DFT results

Within r2SCAN+rVV10, ErH₂(BH₄) (P2₁/m, no. 11) is found to have a volume per atom of 7.9 Å³/atom.
Mg$_3$Si$_4$(BF$_4$)$_6$F$_{16}$ (P$\bar{3}$) was studied in DFT-r2SCAN, where its volume per atom equals 13.3 Å³/atom.
Within r2SCAN+U+rVV10, ZrV$_2$O$_5$ (zirconium vanadium oxide) (P2$_1$/c) is found to have a volume per atom of 10.7 Å³/atom.
YAlAs$_2$ (yttrium aluminum arsenide) (I4/mcm) was studied in r2SCAN+rVV10, where its volume per atom equals 20.7 Å³/atom.
Within DFT-r2SCAN, Hf3In2Ga (Pmm2) is found to have a volume per atom of 20.3 Å³/atom.
Within DFT-r2SCAN, Y$_3$CrN$_5$ (yttrium chromium nitride) (P4/nmm) (no spin) is found to have a volume per atom of 14.4 Å³/atom.
BaZnSbTe4 (P2/c) was studied in DFT-r2SCAN, where its volume per atom equals 37.5 Å³/atom.
BiAuHfTe$_4$ (bismuth gold hafnium telluride) (P$\bar{3}$m1) was studied in r2SCAN+rVV10, where its volume per atom equals 31.2 Å³/atom.
LaGa3O3 (P1) was studied in DFT-r2SCAN, where its volume per atom equals 14.2 Å³/atom.
Sr3(AsO4)2 (R-3m) was studied in DFT-r2SCAN, where its volume per atom equals 13.9 Å³/atom.
Within DFT-HSE06, Be2PN3 (Cmc21) is found to have a volume per atom of 7.8 Å³/atom.
KBe$_4$P$_3$ (potassium beryllium phosphide) (P$\bar{4}$3m) was studied in DFT-r2SCAN, where its volume per atom equals 17.5 Å³/atom.
ErFeZn2 (R3m) was studied in DFT-r2SCAN, where its volume per atom equals 16.6 Å³/atom.
Mg$_4$SnB$_2$ (magnesium tin boride) (C2/m) was studied in DFT-r2SCAN, where its volume per atom equals 16.7 Å³/atom.
Ca$_4$SnO$_5$ (calcium tin oxide) (Pmm2) was studied in DFT-r2SCAN, where its volume per atom equals 15.1 Å³/atom.
BaWC2 (P21/c) was studied in r2SCAN+rVV10, where its volume per atom equals 17.2 Å³/atom.
Within optB86b-vdW, bismuth(I) bromide (P$\bar{3}$m1) is found to have a volume per atom of 45.6 Å³/atom. Experiment gives BiBr (C2/m) a volume of 33.90 Å³/atom (diffraction).
Co2BPSe6 (P21/m) was studied in r2SCAN+rVV10, where its volume per atom equals 19.1 Å³/atom.
Within DFT-r2SCAN, GaTaO2 (Pmm2) is found to have a volume per atom of 15.0 Å³/atom.
Within DFT-r2SCAN, intermetallic Zr$_2$Zn$_2$Sn (Cm) is found to have a volume per atom of 19.0 Å³/atom.
LiCu$_4$Mg$_{27}$O$_{32}$ (lithium copper magnesium oxide) (Pm$\bar{3}$m) was studied in r2SCAN+U+rVV10, where its volume per atom equals 9.2 Å³/atom.
KBiTe (potassium bismuth telluride) (P$\bar{3}$m1) was studied in optB86b-vdW, where its volume per atom equals 44.3 Å³/atom.
MgBeO$_2$ (magnesium beryllium oxide) (P3m1) was studied in DFT-r2SCAN, where its volume per atom equals 8.5 Å³/atom.
beta-K2SO4-type dibarium silicate was studied in DFT-r2SCAN, where its volume per atom equals 16.0 Å³/atom. Measurements on it find a volume of 15.84 Å³/atom (diffraction).